DFT results

1. trigonal hafnium zirconium sulfide (Hf₃ZrS₈) (P3̄m1, no. 164): DFT (LDA) volume 20.6 Å³/atom
2. rhombohedral K₃AuC₄N₄ (R3c, no. 161): DFT (r2SCAN) volume 20.1 Å³/atom
3. Sr3W2O9 (R-3m): hybrid DFT (HSE06) volume 12.8 Å³/atom
4. B2 RuZr: DFT (r2SCAN) volume 17.3 Å³/atom [measured: volume 17.16 Å³/atom (diffraction)]